{"compound": "CuB2SnO6", "space_group": "P-1", "system": "F substituting for O (site 1 of 3), 1 in 18", "method": "PBEsol", "net spin magnetic moment per cell [μB]": 2, "maximum local spin moment [μB]": 0.501}
{"compound": "orthorhombic Fr4CuBr3", "space_group": "Cmmm", "method": "PET-MAD-S 1.6 (machine-learned potential)", "heat of formation [eV per atom]": -1.33}
{"compound": "BaSrGe3", "space_group": "Cmcm", "system": "(001) surface, 6.3 Å film", "method": "r2SCAN", "N(E) within ~0.2 eV of E_F [states/eV per atom]": 0.595}
{"compound": "K3BiO4", "space_group": "P-1", "system": "(110) surface, 7.6 Å film", "method": "HISS+SOC", "electron affinity χ [eV]": 2.30}
{"compound": "monoclinic Zn2Si2PAs3", "space_group": "C2", "system": "substitutional Ge on the P site, 1 in 4", "method": "PBEsol+D3", "computed largest energy gap near the Fermi level [eV]": 0.929, "computed highest occupied to lowest unoccupied eigenvalue gap [eV]": 0.000}
{"compound": "triclinic Ti2CoIn", "space_group": "P-1", "system": "substitutional Al on the Co site, 1 in 6", "method": "HSE06", "remark": "doubtful: the average over energy may be far from the value at the Fermi level itself, and can even change the other way", "N(E) within ~0.4 eV of E_F [states/eV per atom]": 0.491}
{"compound": "BaZn2Al", "space_group": "R3m", "system": "(11-20) surface, 8.7 Å film", "method": "PBEsol", "computed bandgap [eV]": 0.00}
{"compound": "orthorhombic HfVSi", "space_group": "Fmmm", "method": "PBEsol", "remark": "doubtful: it relaxed to a cell whose proportions differ from the given one's by over 8%", "N(E) within ~0.4 eV of E_F [states/eV per atom]": 0.581}
{"compound": "orthorhombic RaAg2SiS4", "space_group": "I222", "method": "r2SCAN", "atomic volume [Å³ per atom]": 24.1}
{"compound": "tetragonal CsNa2CuS2", "space_group": "I4mm", "system": "neutral Cu-site vacancy, 30-atom cell, from the pure elements", "method": "PBEsol", "ΔE_f [eV]": 1.17}
{"compound": "tetragonal strontium orthostannate (Sr2SnO4)", "space_group": "P42/ncm", "system": "substitutional H on the O site (site 3 of 3), 1 in 16", "method": "PBEsol", "computed largest energy gap near the Fermi level [eV]": 2.510, "computed highest occupied to lowest unoccupied eigenvalue gap [eV]": 0.000, "measured": "undoped Sr2SnO4 (Cmce): optical gap 4.6 eV (roughly, at an unstated temperature, by optical absorption)"}
{"compound": "orthorhombic Mo2NbVSe8", "space_group": "Pmm2", "method": "r²SCAN+D3(BJ)", "bulk modulus B [GPa]": 48}
{"compound": "Ti2VO6", "space_group": "P42/mnm", "method": "PBEsol+SOC", "maximum local spin moment [μB]": 0.828, "maximum absolute local orbital moment [μB]": 0.029}
{"compound": "monoclinic STO (SrTiO3)", "space_group": "P21/m", "system": "(010) surface, 7.7 Å film", "method": "HSE06", "computed minimum direct energy gap [eV]": 5.296, "measured": "bulk SrTiO3 (cubic perovskite, Pm-3m): smallest direct gap 3.75 eV"}
{"compound": "orthorhombic aluminium vanadate (AlVO4)", "space_group": "Pnc2", "system": "neutral Al-on-vanadium antisite, 24-atom cell", "method": "HSE06", "computed largest energy gap near the Fermi level [eV]": 1.508, "computed highest occupied to lowest unoccupied eigenvalue gap [eV]": 1.508, "net spin magnetic moment per cell [μB]": 2, "maximum local spin moment [μB]": 0.640}
{"compound": "Ca2RhZn3", "system": "film, in (10-10) orientation,, about 9 Å thick (on the ordered crystal's own axes), with Y for the outermost Ca", "method": "PBEsol", "N(E) within ~0.2 eV of E_F [states/eV per atom]": 0.701}